Crystal & Symmetry & System & Theory & Remark & Result & experiment \\
\hline
PbSb & P-6m2 & - & PBE & - & N(E) within ~0.2 eV of EF 0.573 states/eV per atom; mean Fermi velocity ⟨vF⟩ 10.53 10⁵ m/s & - \\
VTiZr2C4 & Pmmm & - & revPBE & - & N(E) within ~0.2 eV of EF 0.317 states/eV per atom & - \\
ReMoS2Se2 & P-6m2 & +1.5% uniaxial strain along [11-20] & LDA (VWN) & - & N(E) within ~0.2 eV of EF 0.422 states/eV per atom & - \\
AlFe2W & Fm-3m & - & WC & not the ground state & N(E) within ~0.2 eV of EF 0.804 states/eV per atom; mean Fermi velocity ⟨vF⟩ 1.849 10⁵ m/s; spin polarization near the Fermi level 88.87 %; maximum atom-resolved spin moment 0.525 μ_B & - \\
Ag3Cu3Bi2 & Pmm2 & +3% biaxial strain in the (001) plane & optB88-vdW & - & N(E) within ~0.2 eV of EF 0.385 states/eV per atom & - \\
Cd4ZnO5 & I4/m & - & PBE & doubtful & N(E) within ~0.2 eV of EF 0.036 states/eV per atom & - \\
NbTaC2 & R-3m & - & PBE & - & N(E) within ~0.2 eV of EF 0.332 states/eV per atom; mean Fermi velocity ⟨vF⟩ 7.526 10⁵ m/s & - \\
FeO & Fm-3m & +4.5% uniaxial strain along [111], other dimensions held & LDA & - & N(E) within ~0.2 eV of EF 0.773 states/eV per atom; mean Fermi velocity ⟨vF⟩ 2.686 10⁵ m/s; spin polarization near the Fermi level -82.38 %; maximum atom-resolved spin moment 3.535 μ_B & FeO (Fm-3m): ordered moment = 4.03 μB (for Fe, for the composition Fe₀.₉₉O, at 8 K, by neutron diffraction, on a powder) \\
layered perovskite Sr2MoO4 & I4/mmm & on the lattice of Sr2SnO4 & LDA & - & N(E) within ~0.2 eV of EF 0.475 states/eV per atom; spin polarization near the Fermi level 3.03 %; maximum atom-resolved spin moment 0.652 μ_B & - \\
Ta4CN2 & I4/mmm & - & r²SCAN & - & N(E) within ~0.2 eV of EF 0.395 states/eV per atom & - \\
Pt3Se4S2 & R3 & -1% biaxial strain in the (0001) plane & PBE+D3(BJ) & doubtful & N(E) within ~0.2 eV of EF 0.158 states/eV per atom & - \\
SnLa3 & Pm-3m & - & r2SCAN+D3(BJ) & - & N(E) within ~0.2 eV of EF 1.352 states/eV per atom; mean Fermi velocity ⟨vF⟩ 3.408 10⁵ m/s & - \\
TiGe & P63/mmc & started as wurtzite & WC & - & N(E) within ~0.2 eV of EF 0.272 states/eV per atom; mean Fermi velocity ⟨vF⟩ 3.195 10⁵ m/s & - \\
LaRu3Si2 & P6/mmm & +4.5% biaxial strain in the (0001) plane, other dimensions held & r²SCAN & - & N(E) within ~0.2 eV of EF 0.837 states/eV per atom & - \\
Al2Ga2N3P & Cm & - & revPBE & - & N(E) within ~0.2 eV of EF 0.022 states/eV per atom & - \\
MoTe2 & - & 2D form, -0.75% uniaxial strain in its plane, at right angles to a shortest lattice vector & PBE & doubtful & N(E) within ~0.2 eV of EF 0.202 states/eV per atom & - \\